DFT results

compound; space group; case; experiment; theory; remark; result
LuH2; Fm-3m, #225; fixed LaH2 cell; -; DFT-PBE; -; "elastic stiffness constant C44 21.29 GPa; νH -0.046; polycrystalline P-wave velocity 2.647 km s⁻¹; transverse sound velocity vt of the polycrystalline aggregate 1.913 km s⁻¹; ΘD (elastic) 249.0 K"
Pt7Ge2Si2; P3m1, #156; -; -; SevenNet-l3i5 (machine-learned potential); -; volume per atom 17 Å³/atom
MoNi; P2/m, #10; -; -; DFT-PBE; -; volume per atom 13 Å³/atom
C11b NbSi2; I4/mmm; -0.5% biaxial strain in the (001) plane; unstrained NbSi2 (P6222): volume = 14.60 Å³/atom (diffraction); DFT (LDA); -; volume per atom 14 Å³/atom
ordered Sn0.0625Ge0.0625Si0.875; P-4m2, #115; -; -; vdW-DF; doubtful: it includes the strain energy of another functional's geometry; E_form 0.1 eV atom⁻¹
TiVO4; I41md; -; -; DFT-PBEsol; -; "lattice constant a 6.444 Å; unit-cell parameter c 5.803 Å; D_calc 4.488 g/cm³; avg. NN distance rNN 1.855 Å"
pyrite-type RuS2; -; -; -; DFT (r2SCAN); -; "νH 0.209; polycrystalline P-wave velocity 7.650 km s⁻¹; transverse sound velocity vt of the polycrystalline aggregate 4.638 km s⁻¹; ΘD (elastic) 620.3 K"
HfZr2SiO8; Cm; -; -; DFT (r2SCAN); doubtful; electron effective mass 0.99 mₑ
Zn2SbBr; R-3m, #166; -; -; DFT-PBE; -; volume per atom 24 Å³/atom
Mo4WTaP6; Pmm2, #25; +1.6% isotropic strain within the (010) plane; -; DFT-PBEsol; -; computed bandgap 0.0 eV
TiSnSrBaO6; Pmmm, #47; -; -; DFT (r2SCAN); doubtful; electron effective mass 3.46 mₑ
Ag2Mg; Cmcm, #63; -; -; EAM (force field); -; volume per atom 19 Å³/atom
AlB2N3; Cmc2_1, #36; strained +1.2% in shear between [010] and [001]; -; PET-OMat-S (machine-learned potential); -; "strain energy Es 0.811 meV per atom; τ_shear 2.921 GPa"
Pt6GeSi2; P-6; -; -; DFT (r2SCAN); -; E_form -0.6 eV atom⁻¹
NiS; P4_2/mmc, #131; -; NiS (R3m): volume = 14.02 Å³/atom (diffraction); DFT (LDA); -; volume per atom 15 Å³/atom
Al2W; I4/mmm, #139; -; -; PET-OMat-S (machine-learned potential); -; E_form 0.0 eV atom⁻¹